{"formula": "FeTaO4", "sg": "Cmmm, #65", "case": "temperature: 300, grain: 20", "xc": "Boltzmann equation in PET-OMat, on a structure that the potential relaxed and DFT didn't", "share of the lattice thermal conductivity that is tunnelling between modes at 300 K by the Boltzmann equation in a learned potential [%]": 3.11, "share of the heat-carrying phonons' scattering that is by four-phonon collisions at 300 K by the Boltzmann equation in a learned potential [%]": 9.9, "free path beyond which half of the heat is carried at 300 K by the Boltzmann equation in a learned potential [nm]": 17.1, "lattice thermal conductivity along a at 300 K by the Boltzmann equation in a learned potential [W/(m K)]": 11.27, "lattice thermal conductivity along b at 300 K by the Boltzmann equation in a learned potential [W/(m K)]": 5.69, "lattice thermal conductivity along c at 300 K by the Boltzmann equation in a learned potential [W/(m K)]": 20.06}
{"formula": "MgZnO2", "sg": "P-4m2, #115", "case": "temperature: 300", "xc": "Boltzmann equation in PET-MAD, on a structure that the potential relaxed and DFT didn't", "share of the lattice thermal conductivity that is tunnelling between modes at 300 K by the Boltzmann equation in a learned potential [%]": 0.41, "share of the heat-carrying phonons' scattering that is by four-phonon collisions at 300 K by the Boltzmann equation in a learned potential [%]": 6.0, "free path beyond which half of the heat is carried at 300 K by the Boltzmann equation in a learned potential [nm]": 71.3, "lattice thermal conductivity along a at 300 K by the Boltzmann equation in a learned potential [W/(m K)]": 43.81, "lattice thermal conductivity along b at 300 K by the Boltzmann equation in a learned potential [W/(m K)]": 43.81, "lattice thermal conductivity along c at 300 K by the Boltzmann equation in a learned potential [W/(m K)]": 31.61}
{"formula": "Y2Sc2Te3Se2S2", "sg": "P-1, #2", "case": "temperature: 300", "xc": "Boltzmann equation in PET-MAD, on a structure that the potential relaxed and DFT didn't", "share of the lattice thermal conductivity that is tunnelling between modes at 300 K by the Boltzmann equation in a learned potential [%]": 6.54, "share of the heat-carrying phonons' scattering that is by four-phonon collisions at 300 K by the Boltzmann equation in a learned potential [%]": 7.1, "free path beyond which half of the heat is carried at 300 K by the Boltzmann equation in a learned potential [nm]": 14.0, "lattice thermal conductivity along a at 300 K by the Boltzmann equation in a learned potential [W/(m K)]": 2.91, "lattice thermal conductivity along b at 300 K by the Boltzmann equation in a learned potential [W/(m K)]": 2.75, "lattice thermal conductivity along c at 300 K by the Boltzmann equation in a learned potential [W/(m K)]": 1.14}
{"formula": "PbMoO4", "sg": "P21/c, #14", "case": "temperature: 300", "xc": "Boltzmann equation in PET-MAD, on a structure that the potential relaxed and DFT didn't", "share of the lattice thermal conductivity that is tunnelling between modes at 300 K by the Boltzmann equation in a learned potential [%]": 66.64, "share of the heat-carrying phonons' scattering that is by four-phonon collisions at 300 K by the Boltzmann equation in a learned potential [%]": 13.8, "free path beyond which half of the heat is carried at 300 K by the Boltzmann equation in a learned potential [nm]": 0.8, "lattice thermal conductivity along a at 300 K by the Boltzmann equation in a learned potential [W/(m K)]": 0.47, "lattice thermal conductivity along b at 300 K by the Boltzmann equation in a learned potential [W/(m K)]": 0.78, "lattice thermal conductivity along c at 300 K by the Boltzmann equation in a learned potential [W/(m K)]": 0.66, "experiment": "PbMoO4 (I41/a): thermal conductivity 1.5 W/(m K) (along c); PbMoO4 (scheelite, I41/a): thermal conductivity 1.5 W/(m K) (single crystal, 298 K)"}
{"formula": "MgNiO2", "sg": "R-3m, #166", "case": "temperature: 300", "xc": "Boltzmann equation in PET-OMat, on a structure that the potential relaxed and DFT didn't", "share of the lattice thermal conductivity that is tunnelling between modes at 300 K by the Boltzmann equation in a learned potential [%]": 1.00, "share of the heat-carrying phonons' scattering that is by four-phonon collisions at 300 K by the Boltzmann equation in a learned potential [%]": 7.0, "free path beyond which half of the heat is carried at 300 K by the Boltzmann equation in a learned potential [nm]": 36.7, "lattice thermal conductivity along a at 300 K by the Boltzmann equation in a learned potential [W/(m K)]": 22.28, "lattice thermal conductivity along b at 300 K by the Boltzmann equation in a learned potential [W/(m K)]": 22.28, "lattice thermal conductivity along c at 300 K by the Boltzmann equation in a learned potential [W/(m K)]": 18.98}
{"formula": "Zn3GeP2Se2", "sg": "P-4m2", "case": "temperature: 300", "xc": "Boltzmann equation in PET-MAD, on a structure that the potential relaxed and DFT didn't", "share of the lattice thermal conductivity that is tunnelling between modes at 300 K by the Boltzmann equation in a learned potential [%]": 0.52, "share of the heat-carrying phonons' scattering that is by four-phonon collisions at 300 K by the Boltzmann equation in a learned potential [%]": 10.7, "free path beyond which half of the heat is carried at 300 K by the Boltzmann equation in a learned potential [nm]": 246.1, "lattice thermal conductivity along a at 300 K by the Boltzmann equation in a learned potential [W/(m K)]": 21.15, "lattice thermal conductivity along b at 300 K by the Boltzmann equation in a learned potential [W/(m K)]": 21.15, "lattice thermal conductivity along c at 300 K by the Boltzmann equation in a learned potential [W/(m K)]": 14.58}
{"formula": "HfSn2O6", "sg": "P42/mnm, #136", "case": "temperature: 300", "xc": "Boltzmann equation in PET-MAD, on a structure that the potential relaxed and DFT didn't", "share of the lattice thermal conductivity that is tunnelling between modes at 300 K by the Boltzmann equation in a learned potential [%]": 1.48, "share of the heat-carrying phonons' scattering that is by four-phonon collisions at 300 K by the Boltzmann equation in a learned potential [%]": 4.0, "free path beyond which half of the heat is carried at 300 K by the Boltzmann equation in a learned potential [nm]": 83.1, "lattice thermal conductivity along a at 300 K by the Boltzmann equation in a learned potential [W/(m K)]": 24.65, "lattice thermal conductivity along b at 300 K by the Boltzmann equation in a learned potential [W/(m K)]": 24.65, "lattice thermal conductivity along c at 300 K by the Boltzmann equation in a learned potential [W/(m K)]": 26.61}
{"formula": "Na2BaCoO4", "sg": "I-42m, #121", "case": "temperature: 300", "xc": "Boltzmann equation in PET-OMat, on a structure that the potential relaxed and DFT didn't", "share of the lattice thermal conductivity that is tunnelling between modes at 300 K by the Boltzmann equation in a learned potential [%]": 25.00, "share of the heat-carrying phonons' scattering that is by four-phonon collisions at 300 K by the Boltzmann equation in a learned potential [%]": 16.0, "free path beyond which half of the heat is carried at 300 K by the Boltzmann equation in a learned potential [nm]": 3.6, "lattice thermal conductivity along a at 300 K by the Boltzmann equation in a learned potential [W/(m K)]": 1.64, "lattice thermal conductivity along b at 300 K by the Boltzmann equation in a learned potential [W/(m K)]": 1.64, "lattice thermal conductivity along c at 300 K by the Boltzmann equation in a learned potential [W/(m K)]": 1.10}
{"formula": "CsCuSiTe3", "sg": "P213", "case": "temperature: 300", "xc": "Boltzmann equation in PET-MAD, on a structure that the potential relaxed and DFT didn't", "share of the lattice thermal conductivity that is tunnelling between modes at 300 K by the Boltzmann equation in a learned potential [%]": 45.69, "share of the heat-carrying phonons' scattering that is by four-phonon collisions at 300 K by the Boltzmann equation in a learned potential [%]": 4.9, "free path beyond which half of the heat is carried at 300 K by the Boltzmann equation in a learned potential [nm]": 20.6, "lattice thermal conductivity along a at 300 K by the Boltzmann equation in a learned potential [W/(m K)]": 0.26, "lattice thermal conductivity along b at 300 K by the Boltzmann equation in a learned potential [W/(m K)]": 0.26, "lattice thermal conductivity along c at 300 K by the Boltzmann equation in a learned potential [W/(m K)]": 0.26}
{"formula": "Cd2Ga4SnGeP8", "sg": "P-42m, #111", "case": "temperature: 300", "xc": "Boltzmann equation in PET-MAD, on a structure that the potential relaxed and DFT didn't", "share of the lattice thermal conductivity that is tunnelling between modes at 300 K by the Boltzmann equation in a learned potential [%]": 0.60, "share of the heat-carrying phonons' scattering that is by four-phonon collisions at 300 K by the Boltzmann equation in a learned potential [%]": 17.3, "free path beyond which half of the heat is carried at 300 K by the Boltzmann equation in a learned potential [nm]": 246.5, "lattice thermal conductivity along a at 300 K by the Boltzmann equation in a learned potential [W/(m K)]": 21.62, "lattice thermal conductivity along b at 300 K by the Boltzmann equation in a learned potential [W/(m K)]": 21.62, "lattice thermal conductivity along c at 300 K by the Boltzmann equation in a learned potential [W/(m K)]": 18.20}
{"formula": "GaAlSbAs", "sg": "Pmm2", "case": "temperature: 300", "xc": "Boltzmann equation in PET-MAD, on a structure that the potential relaxed and DFT didn't", "share of the lattice thermal conductivity that is tunnelling between modes at 300 K by the Boltzmann equation in a learned potential [%]": 0.39, "share of the heat-carrying phonons' scattering that is by four-phonon collisions at 300 K by the Boltzmann equation in a learned potential [%]": 10.3, "free path beyond which half of the heat is carried at 300 K by the Boltzmann equation in a learned potential [nm]": 226.4, "lattice thermal conductivity along a at 300 K by the Boltzmann equation in a learned potential [W/(m K)]": 24.91, "lattice thermal conductivity along b at 300 K by the Boltzmann equation in a learned potential [W/(m K)]": 23.90, "lattice thermal conductivity along c at 300 K by the Boltzmann equation in a learned potential [W/(m K)]": 13.38}
{"formula": "CaMgS2", "sg": "R-3m", "case": "temperature: 300", "xc": "Boltzmann equation in PET-MAD, on a structure that the potential relaxed and DFT didn't", "share of the lattice thermal conductivity that is tunnelling between modes at 300 K by the Boltzmann equation in a learned potential [%]": 2.52, "share of the heat-carrying phonons' scattering that is by four-phonon collisions at 300 K by the Boltzmann equation in a learned potential [%]": 17.9, "free path beyond which half of the heat is carried at 300 K by the Boltzmann equation in a learned potential [nm]": 14.6, "lattice thermal conductivity along a at 300 K by the Boltzmann equation in a learned potential [W/(m K)]": 8.95, "lattice thermal conductivity along b at 300 K by the Boltzmann equation in a learned potential [W/(m K)]": 8.95, "lattice thermal conductivity along c at 300 K by the Boltzmann equation in a learned potential [W/(m K)]": 10.67}
{"formula": "Rb7Pb7BO12", "sg": "R3, #146", "case": "temperature: 300", "xc": "Boltzmann equation in PET-MAD, on a structure that the potential relaxed and DFT didn't", "share of the lattice thermal conductivity that is tunnelling between modes at 300 K by the Boltzmann equation in a learned potential [%]": 40.51, "share of the heat-carrying phonons' scattering that is by four-phonon collisions at 300 K by the Boltzmann equation in a learned potential [%]": 14.9, "free path beyond which half of the heat is carried at 300 K by the Boltzmann equation in a learned potential [nm]": 18.0, "lattice thermal conductivity along a at 300 K by the Boltzmann equation in a learned potential [W/(m K)]": 0.60, "lattice thermal conductivity along b at 300 K by the Boltzmann equation in a learned potential [W/(m K)]": 0.60, "lattice thermal conductivity along c at 300 K by the Boltzmann equation in a learned potential [W/(m K)]": 0.53}
{"formula": "MgGa2SnN4", "sg": "I-42m, #121", "case": "temperature: 300", "xc": "Boltzmann equation in PET-MAD, on a structure that the potential relaxed and DFT didn't", "share of the lattice thermal conductivity that is tunnelling between modes at 300 K by the Boltzmann equation in a learned potential [%]": 0.18, "share of the heat-carrying phonons' scattering that is by four-phonon collisions at 300 K by the Boltzmann equation in a learned potential [%]": 2.7, "free path beyond which half of the heat is carried at 300 K by the Boltzmann equation in a learned potential [nm]": 274.1, "lattice thermal conductivity along a at 300 K by the Boltzmann equation in a learned potential [W/(m K)]": 65.50, "lattice thermal conductivity along b at 300 K by the Boltzmann equation in a learned potential [W/(m K)]": 65.50, "lattice thermal conductivity along c at 300 K by the Boltzmann equation in a learned potential [W/(m K)]": 66.50}
{"formula": "NiPdS2", "sg": "P42/m, #84", "case": "temperature: 300", "xc": "Boltzmann equation in PET-MAD, on a structure that the potential relaxed and DFT didn't", "share of the lattice thermal conductivity that is tunnelling between modes at 300 K by the Boltzmann equation in a learned potential [%]": 0.58, "share of the heat-carrying phonons' scattering that is by four-phonon collisions at 300 K by the Boltzmann equation in a learned potential [%]": 7.7, "free path beyond which half of the heat is carried at 300 K by the Boltzmann equation in a learned potential [nm]": 183.0, "lattice thermal conductivity along a at 300 K by the Boltzmann equation in a learned potential [W/(m K)]": 27.17, "lattice thermal conductivity along b at 300 K by the Boltzmann equation in a learned potential [W/(m K)]": 27.17, "lattice thermal conductivity along c at 300 K by the Boltzmann equation in a learned potential [W/(m K)]": 27.73}
{"formula": "AgLa2AuTe4", "sg": "P21, #4", "case": "temperature: 300", "xc": "Boltzmann equation in PET-MAD, on a structure that the potential relaxed and DFT didn't", "share of the lattice thermal conductivity that is tunnelling between modes at 300 K by the Boltzmann equation in a learned potential [%]": 43.43, "share of the heat-carrying phonons' scattering that is by four-phonon collisions at 300 K by the Boltzmann equation in a learned potential [%]": 14.3, "free path beyond which half of the heat is carried at 300 K by the Boltzmann equation in a learned potential [nm]": 7.7, "lattice thermal conductivity along a at 300 K by the Boltzmann equation in a learned potential [W/(m K)]": 0.39, "lattice thermal conductivity along b at 300 K by the Boltzmann equation in a learned potential [W/(m K)]": 0.54, "lattice thermal conductivity along c at 300 K by the Boltzmann equation in a learned potential [W/(m K)]": 0.38}
{"formula": "YGe4Si4O", "sg": "R-3m, #166", "case": "temperature: 300", "xc": "Boltzmann equation in PET-MAD, on a structure that the potential relaxed and DFT didn't", "share of the lattice thermal conductivity that is tunnelling between modes at 300 K by the Boltzmann equation in a learned potential [%]": 2.07, "share of the heat-carrying phonons' scattering that is by four-phonon collisions at 300 K by the Boltzmann equation in a learned potential [%]": 6.9, "free path beyond which half of the heat is carried at 300 K by the Boltzmann equation in a learned potential [nm]": 60.6, "lattice thermal conductivity along a at 300 K by the Boltzmann equation in a learned potential [W/(m K)]": 22.90, "lattice thermal conductivity along b at 300 K by the Boltzmann equation in a learned potential [W/(m K)]": 22.90, "lattice thermal conductivity along c at 300 K by the Boltzmann equation in a learned potential [W/(m K)]": 6.85}
{"formula": "NaFeO2", "sg": "R-3m, #166", "case": "temperature: 300", "xc": "Boltzmann equation in PET-OMat, on a structure that the potential relaxed and DFT didn't", "share of the lattice thermal conductivity that is tunnelling between modes at 300 K by the Boltzmann equation in a learned potential [%]": 2.16, "share of the heat-carrying phonons' scattering that is by four-phonon collisions at 300 K by the Boltzmann equation in a learned potential [%]": 7.3, "free path beyond which half of the heat is carried at 300 K by the Boltzmann equation in a learned potential [nm]": 17.0, "lattice thermal conductivity along a at 300 K by the Boltzmann equation in a learned potential [W/(m K)]": 13.21, "lattice thermal conductivity along b at 300 K by the Boltzmann equation in a learned potential [W/(m K)]": 13.21, "lattice thermal conductivity along c at 300 K by the Boltzmann equation in a learned potential [W/(m K)]": 6.20}
{"formula": "GdYO3", "sg": "R-3, #148", "case": "temperature: 300", "xc": "Boltzmann equation in PET-OMat, on a structure that the potential relaxed and DFT didn't", "share of the lattice thermal conductivity that is tunnelling between modes at 300 K by the Boltzmann equation in a learned potential [%]": 4.27, "share of the heat-carrying phonons' scattering that is by four-phonon collisions at 300 K by the Boltzmann equation in a learned potential [%]": 3.3, "free path beyond which half of the heat is carried at 300 K by the Boltzmann equation in a learned potential [nm]": 76.0, "lattice thermal conductivity along a at 300 K by the Boltzmann equation in a learned potential [W/(m K)]": 7.97, "lattice thermal conductivity along b at 300 K by the Boltzmann equation in a learned potential [W/(m K)]": 7.97, "lattice thermal conductivity along c at 300 K by the Boltzmann equation in a learned potential [W/(m K)]": 7.30}
{"formula": "KCdSb", "sg": "Pbca, #61", "case": "temperature: 300", "xc": "Boltzmann equation in PET-MAD, on a structure that the potential relaxed and DFT didn't", "share of the lattice thermal conductivity that is tunnelling between modes at 300 K by the Boltzmann equation in a learned potential [%]": 20.00, "share of the heat-carrying phonons' scattering that is by four-phonon collisions at 300 K by the Boltzmann equation in a learned potential [%]": 7.0, "free path beyond which half of the heat is carried at 300 K by the Boltzmann equation in a learned potential [nm]": 15.3, "lattice thermal conductivity along a at 300 K by the Boltzmann equation in a learned potential [W/(m K)]": 0.83, "lattice thermal conductivity along b at 300 K by the Boltzmann equation in a learned potential [W/(m K)]": 0.88, "lattice thermal conductivity along c at 300 K by the Boltzmann equation in a learned potential [W/(m K)]": 0.69, "experiment": "KCdSb (P4/nmm): thermal conductivity 0.82 W/(m K) (polycrystal, 300 K, less the electrons' part)"}
{"formula": "Ba6Lu2Te3O18", "sg": "R-3m", "case": "temperature: 300", "xc": "Boltzmann equation in PET-MAD, on a structure that the potential relaxed and DFT didn't", "share of the lattice thermal conductivity that is tunnelling between modes at 300 K by the Boltzmann equation in a learned potential [%]": 11.20, "share of the heat-carrying phonons' scattering that is by four-phonon collisions at 300 K by the Boltzmann equation in a learned potential [%]": 6.5, "free path beyond which half of the heat is carried at 300 K by the Boltzmann equation in a learned potential [nm]": 19.7, "lattice thermal conductivity along a at 300 K by the Boltzmann equation in a learned potential [W/(m K)]": 2.68, "lattice thermal conductivity along b at 300 K by the Boltzmann equation in a learned potential [W/(m K)]": 2.68, "lattice thermal conductivity along c at 300 K by the Boltzmann equation in a learned potential [W/(m K)]": 2.21}
{"formula": "AuSiP", "sg": "R3m", "case": "temperature: 300", "xc": "Boltzmann equation in PET-MAD, on a structure that the potential relaxed and DFT didn't", "share of the lattice thermal conductivity that is tunnelling between modes at 300 K by the Boltzmann equation in a learned potential [%]": 0.00, "share of the heat-carrying phonons' scattering that is by four-phonon collisions at 300 K by the Boltzmann equation in a learned potential [%]": 25.0, "free path beyond which half of the heat is carried at 300 K by the Boltzmann equation in a learned potential [nm]": 45.3, "lattice thermal conductivity along a at 300 K by the Boltzmann equation in a learned potential [W/(m K)]": 22.54, "lattice thermal conductivity along b at 300 K by the Boltzmann equation in a learned potential [W/(m K)]": 22.54, "lattice thermal conductivity along c at 300 K by the Boltzmann equation in a learned potential [W/(m K)]": 23.81}
{"formula": "Mg3CoO4", "sg": "Pm-3m", "case": "temperature: 300", "xc": "Boltzmann equation in PET-OMat, on a structure that the potential relaxed and DFT didn't", "share of the lattice thermal conductivity that is tunnelling between modes at 300 K by the Boltzmann equation in a learned potential [%]": 3.00, "share of the heat-carrying phonons' scattering that is by four-phonon collisions at 300 K by the Boltzmann equation in a learned potential [%]": 8.0, "free path beyond which half of the heat is carried at 300 K by the Boltzmann equation in a learned potential [nm]": 77.1, "lattice thermal conductivity along a at 300 K by the Boltzmann equation in a learned potential [W/(m K)]": 22.86, "lattice thermal conductivity along b at 300 K by the Boltzmann equation in a learned potential [W/(m K)]": 22.86, "lattice thermal conductivity along c at 300 K by the Boltzmann equation in a learned potential [W/(m K)]": 22.86}
{"formula": "CuAlO2", "sg": "R-3m, #166", "case": "temperature: 300", "xc": "Boltzmann equation in PET-MAD, on a structure that the potential relaxed and DFT didn't", "share of the lattice thermal conductivity that is tunnelling between modes at 300 K by the Boltzmann equation in a learned potential [%]": 0.31, "share of the heat-carrying phonons' scattering that is by four-phonon collisions at 300 K by the Boltzmann equation in a learned potential [%]": 10.3, "free path beyond which half of the heat is carried at 300 K by the Boltzmann equation in a learned potential [nm]": 71.9, "lattice thermal conductivity along a at 300 K by the Boltzmann equation in a learned potential [W/(m K)]": 51.37, "lattice thermal conductivity along b at 300 K by the Boltzmann equation in a learned potential [W/(m K)]": 51.37, "lattice thermal conductivity along c at 300 K by the Boltzmann equation in a learned potential [W/(m K)]": 70.92, "experiment": "thermal conductivity 3.5 W/(m K) (delafossite, 298 K), thermal conductivity 3.5 W/(m K) (delafossite, 298 K, bulk material)"}